With PBE+U, we obtain for Gd3Ru2IrGa8 in Immm a computed gap between occupied and unoccupied bands at the sampled k-points (may overestimate the band gap, reported as 0 below 0.1 eV) of 0.00 eV.
Calculations on HfWO₅ in Pmn2₁ with PET-OMAD-S (machine-learned potential) yield a highest Γ-point phonon frequency of the simulation cell of 957.4 cm^-1.
With DFT (PBEsol), we obtain for B1 TiC a lattice constant a of 4.293 Å, a volumetric mass density of 5.027 g/cc and a mean nearest-neighbour (NN) spacing of 2.147 Å. Experimentally, it has a = 4.32 Å and a density of 4.93 g/cm³ (face-centred cubic, 298 K).
With r2SCAN meta-GGA, we obtain for ordered Pd₂Ge₀.₇₅Si₀.₂₅ in P-6m2 a mean atomic volume of 15 A^3/atom.
With DFT (PBEsol), we obtain for zircon-type ScPO4 in I41/amd (-1% biaxial strain in the (001) plane) an out-of-plane strain normal to (001) of 0.632 %.
Calculations on sidorenkite (Na₃MnCPO₇) (+0.8% uniaxial strain along [010]) with MACE-MPA-0 (machine-learned potential) yield an E(ε) − E(0) of 0.188 meV atom⁻¹ and a uniaxial stress (+ tensile, − compressive) of 0.590 GPa.
Calculations on ordered Sn₀.₅Ge₀.₅Se₂ in P-3m1 with rVV10 yield a lattice constant a of 3.837 Å, a unit-cell parameter c of 11.84 Å, a volumetric mass density of 5.578 g/cc and a mean nearest-neighbour (NN) spacing of 2.718 Å.
Calculations on YVSe₂Te₂ in P-6m2 with r2SCAN meta-GGA yield an electronic DOS in a window of about ±0.4 eV centered on the Fermi energy of 0.558 states/eV per atom and a maximum spin magnetic moment on a single atom of 1.941 μ_B.
With DFT (PBE), we obtain for SnSi₂O₆ in C2 (on the lattice of GeSi2O6) (remark: without LO-TO splitting) a highest-frequency Γ mode without LO–TO splitting of 1044 cm^-1.
With DFT (PBEsol), we obtain for Zn₂HfGeO₆ in R3 (at 4 GPa) a mean atomic volume of 10 A^3/atom.
Calculations on rhombohedral Sb in R-3m with DFT (PBE) yield a lattice constant a of 4.379 Å, a unit-cell parameter c of 11.48 Å, a volumetric mass density of 6.365 g/cc, a mean nearest-neighbour (NN) spacing of 2.954 Å, a minimum distance from Sb to its nearest neighbors of 2.954 Å and a longest center-to-vertex distance in the Sb coordination polyhedron of 2.954 Å. Experimentally, it has a = 4.308 Å (grey, rhombohedral) and a density of 6.68 g/cm³ (α).
With DFT-LDA, we obtain for ordered Ge₀.₄Si₀.₆ in R-3m a mean atomic volume of 20 A^3/atom.